First-principles data

crystal & symmetry & system & theory & computed band gap [eV] & experiment \\
\hline
SiGe & R-3m & +1.5% biaxial strain in the (0001) plane & HSE06 & 0.98 & Si0.5Ge0.5 (alloy, amorphous): optical gap 1.43 eV (film, hydrogenated a-Si,Ge:H, about 50 at.% Ge, magnetron sputtered, Tauc plot) \\
CuNi4AlP & P4/mmm & - & vdW-DF3-opt1 & 0.00 & - \\
Nb$_{2}$Ta$_{2}$CN$_{3}$ & P3m1, #156 & on the lattice of Nb2Mo2CN3 & HSE06 & 0.00 & - \\
Rb2AuCuSe2 & C2/m & -1% uniaxial strain along [001] & TASK & 2.31 & - \\
MoGeSi & P$\bar{6}$2m, #189 & - & HSE06 & 0.00 & - \\
Cu$_{2}$InGaSe$_{4}$ & I$\bar{4}$, #82 & - & HSE12s & 2.33 & - \\
CaRhN & P4$_{2}$/mmc, #131 & - & PBEsol & 0.00 & - \\
Al$_{3}$InPAsSb$_{2}$ & Amm2, #38 & on the lattice of Al3GaPAsSb2 & PBEsol & 0.52 & - \\
fergusonite LaNbO$_{4}$ & - & +0.8% uniaxial strain along [001] & PBEsol & 3.65 & unstrained LaNbO4 (monoclinic fergusonite, C2/c): band gap 4.35 eV (powder, UV-vis diffuse reflectance) \\
LiO & P4$_{2}$/mnm, #136 & -1% biaxial strain in the (001) plane & LDA & 3.18 & unstrained LiO (P63/mmc): optical gap 3.0 eV (powder, 295 K, UV/Vis diffuse reflectance) \\
GeSiO$_{4}$ & P222$_{1}$, #17 & on the lattice of SnSiO4 & AM05 & 3.75 & - \\
SrSi2-type BaSi$_{2}$ & - & +1% biaxial strain in the (111) plane & HSE06 & 0.38 & unstrained BaSi2 (orthorhombic BaSi2 type, Pnma): band gap 1.3 eV (300 K, indirect) \\
MgZnCdSSe$_{2}$ & Cc, #9 & - & DD-r2SCANH & 3.35 & - \\
AgCu3O2 & P2 & on the lattice of InCu3O2 & HSE12 & 1.97 & - \\
Al$_{2}$Ga$_{2}$As$_{3}$Sb & Amm2, #38 & - & PBEsol & 0.31 & - \\
ZnYAl4 & Immm & - & SG4 & 0.00 & - \\
PdPt$_{5}$Ag$_{2}$ & Immm, #71 & - & HSE06 & 0.00 & - \\
CsBiS$_{2}$ & R3m, #160 & - & PBEsol & 1.16 & CsBiS2 (γ): band gap 1.1 eV \\
Na$_{2}$InAlS$_{4}$ & I$\bar{4}$, #82 & - & evGW0@PBEsol & 4.28 & - \\
YZrB$_{4}$ & Immm, #71 & - & HSE06 & 0.00 & - \\
Al2CO & R-3m & +2.25% biaxial strain in the (10-10) plane & evGW0@PBEsol & 1.66 & - \\
KBr & Cmcm, #63 & - & HSE06 & 5.30 & KBr (rock salt, Fm-3m): band gap 7.4 eV (mostly low-temperature values) \\
In$_{4}$SbBi$_{3}$ & P$\bar{4}$3m, #215 & - & SG4 & 0.00 & - \\
Te2As2S & R-3m & at 4 GPa & HSE06+D3(BJ) & 0.66 & - \\